According to r2SCAN+rVV10, K2CaZr(C2O4)4·8H2O [I-4] has a gap slope with pressure of 2.5 meV/GPa, a theoretical gap slope with log volume of -0.08 eV, a theoretical least direct gap slope with log volume of -0.04 eV and a hydrostatic bulk modulus of 31.1 GPa. According to DFT (r2SCAN), Ir2BiO6 [P-31m] has a gap slope with pressure of -28.5 meV/GPa, a theoretical gap slope with log volume of 3.83 eV, a log moment slope with log volume of 0.89 and a hydrostatic bulk modulus of 134 GPa. According to r2SCAN+U, Ba3Ti3O8 [P-1] has a gap slope with pressure of 8.5 meV/GPa, a theoretical gap slope with log volume of -1.13 eV, a theoretical least direct gap slope with log volume of -1.16 eV, a log moment slope with log volume of 0.47 and a hydrostatic bulk modulus of 133 GPa. According to DFT (r2SCAN), Ti7Sn3O20 [Cmmm] has a gap slope with pressure of 10.7 meV/GPa, a theoretical gap slope with log volume of -2.38 eV, a theoretical least direct gap slope with log volume of -2.38 eV and a hydrostatic bulk modulus of 223 GPa. According to r2SCAN+rVV10, ordered MgTe0.75S0.25 [Pmn2_1] has a gap slope with pressure of 92.3 meV/GPa, a theoretical gap slope with log volume of -4.00 eV, a theoretical least direct gap slope with log volume of -4.06 eV and a hydrostatic bulk modulus of 43.3 GPa. According to DFT (r2SCAN), BP [R-3m] has a gap slope with pressure of -2.8 meV/GPa, a theoretical gap slope with log volume of 0.47 eV, a theoretical least direct gap slope with log volume of -0.88 eV and a hydrostatic bulk modulus of 167 GPa. In the lab, BP (zincblende, F-43m) shows a bulk modulus of 170 GPa. At the DFT (r2SCAN) level, InGaWO6 [P-31c] shows a gap slope with pressure of 15.2 meV/GPa, a theoretical gap slope with log volume of -2.69 eV, a theoretical least direct gap slope with log volume of -2.18 eV and a hydrostatic bulk modulus of 177 GPa. According to r2SCAN+U, PbMnO4B [Pnma] has a gap slope with pressure of 27.0 meV/GPa, a theoretical gap slope with log volume of -1.33 eV, a theoretical least direct gap slope with log volume of -2.84 eV, a log moment slope with log volume of 0.08 and a hydrostatic bulk modulus of 49.5 GPa. At the DFT (r2SCAN) level, Ca2Ba3Ge2N6 [C2/c] shows a gap slope with pressure of 44.7 meV/GPa, a theoretical gap slope with log volume of -3.25 eV, a theoretical least direct gap slope with log volume of -2.69 eV and a hydrostatic bulk modulus of 72.8 GPa. At the r2SCAN+rVV10 level, C22H24CuN4O4 [P-1] shows a gap slope with pressure of -12.9 meV/GPa, a theoretical gap slope with log volume of 0.15 eV, a theoretical least direct gap slope with log volume of -0.26 eV and a hydrostatic bulk modulus of 11.7 GPa. At the r2SCAN+rVV10 level, CuYBaTe3 [Cmcm] shows a gap slope with pressure of -48.0 meV/GPa, a theoretical gap slope with log volume of 2.00 eV, a theoretical least direct gap slope with log volume of 0.73 eV and a hydrostatic bulk modulus of 41.7 GPa. At the DFT (r2SCAN) level, tetragonal LaOF shows a gap slope with pressure of 13.9 meV/GPa, a theoretical gap slope with log volume of -1.60 eV, a theoretical least direct gap slope with log volume of -1.59 eV and a hydrostatic bulk modulus of 114 GPa. According to DFT (r2SCAN), K3Nb3Si2O13 [P-62c] has a gap slope with pressure of 26.3 meV/GPa, a theoretical gap slope with log volume of -3.49 eV, a theoretical least direct gap slope with log volume of -3.49 eV and a hydrostatic bulk modulus of 133 GPa. According to DFT (r2SCAN), alpha-KHF2 [I4/mcm] has a gap slope with pressure of 152 meV/GPa, a theoretical gap slope with log volume of -4.79 eV, a theoretical least direct gap slope with log volume of -4.91 eV and a hydrostatic bulk modulus of 31.5 GPa. When KHF2 (I4/mcm) is measured, the bulk modulus is 25.1 GPa (powder). According to DFT (r2SCAN), PtSrF6 [R-3] has a gap slope with pressure of -15.1 meV/GPa, a theoretical gap slope with log volume of 0.25 eV, a theoretical least direct gap slope with log volume of -0.17 eV and a hydrostatic bulk modulus of 16.4 GPa. According to r2SCAN+rVV10, chalcopyrite InAgTe2 has a gap slope with pressure of 52.8 meV/GPa, a theoretical gap slope with log volume of -2.36 eV, a theoretical least direct gap slope with log volume of -2.36 eV and a hydrostatic bulk modulus of 44.7 GPa. Experimentally, it has a bulk modulus of 34.01 GPa (powder). According to r2SCAN+rVV10, PrK2Cl5 [Pnma] (remark: 4f levels left out) has a gap slope with pressure of -21.3 meV/GPa, a theoretical gap slope with log volume of 0.49 eV, a theoretical least direct gap slope with log volume of -0.05 eV and a hydrostatic bulk modulus of 22.8 GPa. At the r2SCAN+U level, Ti3CoLa2O10 [I-4m2] shows a gap slope with pressure of -63.0 meV/GPa, a theoretical gap slope with log volume of 9.11 eV, a theoretical least direct gap slope with log volume of 9.11 eV, a log moment slope with log volume of 0.17 and a hydrostatic bulk modulus of 144 GPa. According to DFT (r2SCAN), RbAsF6 [R-3] has a gap slope with pressure of 98.3 meV/GPa, a theoretical gap slope with log volume of -1.77 eV, a theoretical least direct gap slope with log volume of -1.77 eV and a hydrostatic bulk modulus of 18.1 GPa. According to DFT (r2SCAN), half-Heusler SnRhTa has a gap slope with pressure of 5.4 meV/GPa, a theoretical gap slope with log volume of -0.98 eV, a theoretical least direct gap slope with log volume of -0.46 eV and a hydrostatic bulk modulus of 181 GPa. At the r2SCAN+rVV10 level, C10H10CuN6O6 [P-1] shows a gap slope with pressure of 20.7 meV/GPa, a theoretical gap slope with log volume of -0.27 eV, a theoretical least direct gap slope with log volume of 1.30 eV and a hydrostatic bulk modulus of 12.9 GPa. At the r2SCAN+rVV10 level, Tl3Re2OCl10 [I4/mmm] shows a gap slope with pressure of -26.6 meV/GPa, a theoretical gap slope with log volume of 0.70 eV, a theoretical least direct gap slope with log volume of 0.36 eV, a log moment slope with log volume of 0.32 and a hydrostatic bulk modulus of 26.1 GPa. According to r2SCAN+rVV10, BeHgTe2 [P-4m2] has a gap slope with pressure of -51.9 meV/GPa, a theoretical gap slope with log volume of 2.67 eV, a theoretical least direct gap slope with log volume of -3.20 eV and a hydrostatic bulk modulus of 51.4 GPa. According to DFT (r2SCAN), HfW2O8 [P213] has a gap slope with pressure of 12.4 meV/GPa, a theoretical gap slope with log volume of -1.28 eV, a theoretical least direct gap slope with log volume of -1.42 eV and a hydrostatic bulk modulus of 103 GPa. In the lab, it shows a bulk modulus of 69 GPa (α, 298 K). At the r2SCAN+U level, VZr3F15 [R-3c] shows a gap slope with pressure of -3.3 meV/GPa, a theoretical gap slope with log volume of 0.35 eV, a theoretical least direct gap slope with log volume of 0.43 eV, a log moment slope with log volume of 0.02 and a hydrostatic bulk modulus of 106 GPa. According to DFT (r2SCAN), Ca3CrN4 [Pmn21] has a gap slope with pressure of 15.1 meV/GPa, a theoretical gap slope with log volume of -1.39 eV, a theoretical least direct gap slope with log volume of -1.70 eV and a hydrostatic bulk modulus of 91.9 GPa. At the DFT (r2SCAN) level, Ca4SbAsO [I4mm] shows a gap slope with pressure of -31.8 meV/GPa, a theoretical gap slope with log volume of 1.70 eV, a theoretical least direct gap slope with log volume of 1.33 eV and a hydrostatic bulk modulus of 53.5 GPa. According to DFT (r2SCAN), beta-AlBaF5 has a gap slope with pressure of 144 meV/GPa, a theoretical gap slope with log volume of -7.44 eV, a theoretical least direct gap slope with log volume of -7.44 eV and a hydrostatic bulk modulus of 51.8 GPa. At the DFT (r2SCAN) level, SnHgCa2 [Fm-3m] shows a gap slope with pressure of -65.9 meV/GPa, a theoretical gap slope with log volume of 2.63 eV, a theoretical least direct gap slope with log volume of 2.57 eV and a hydrostatic bulk modulus of 40.0 GPa. At the r2SCAN+rVV10 level, NbAgRb2S4 [Fddd] shows a gap slope with pressure of 3.0 meV/GPa, a theoretical gap slope with log volume of -0.06 eV, a theoretical least direct gap slope with log volume of 0.20 eV and a hydrostatic bulk modulus of 19.3 GPa. According to r2SCAN+rVV10, dilithium 4,4'-biphenyldicarboxylate (C14H8Li2O4) has a gap slope with pressure of -28.2 meV/GPa, a theoretical gap slope with log volume of 0.51 eV, a theoretical least direct gap slope with log volume of 0.33 eV and a hydrostatic bulk modulus of 18.1 GPa. According to DFT (r2SCAN), TaPtAl [F-43m] has a gap slope with pressure of -4.2 meV/GPa, a theoretical gap slope with log volume of 0.80 eV, a theoretical least direct gap slope with log volume of 0.80 eV and a hydrostatic bulk modulus of 190 GPa.